{"formula": "SnZrMg₂N₄", "sg": "P2/m, No. 10", "xc": "GGA-PBEsol", "average volume per atom [Å^3/atom]": 11.3}
{"formula": "AlV₃", "sg": "Cmcm, No. 63", "xc": "HSEsol", "average volume per atom [Å^3/atom]": 13.2}
{"formula": "InCu₄Li", "sg": "F4̄3m, No. 216", "xc": "PET-OMat-S (machine-learned potential)", "average volume per atom [Å^3/atom]": 14.3}
{"formula": "SnZr₂", "sg": "I4/mmm, No. 139", "xc": "GGA-PBEsol", "average volume per atom [Å^3/atom]": 22.1}
{"formula": "B1 InAs", "case": "at 2 GPa", "xc": "LAK", "average volume per atom [Å^3/atom]": 23.6, "measured": "InAs (F-43m) at ambient pressure: volume = 27.79 Å³/atom (diffraction)"}
{"formula": "Hg₃CdSe₂Te₂", "sg": "Cmm2, No. 35", "xc": "GGA-PBEsol", "average volume per atom [Å^3/atom]": 31.6}
{"formula": "phi-In₂Ag", "sg": "I4/mcm, No. 140", "xc": "HSE06", "average volume per atom [Å^3/atom]": 22.7, "measured": "volume = 22.17 Å³/atom (diffraction)"}
{"formula": "AlFe₂Ti", "sg": "P4/mmm, No. 123", "xc": "r²SCAN", "average volume per atom [Å^3/atom]": 12.2}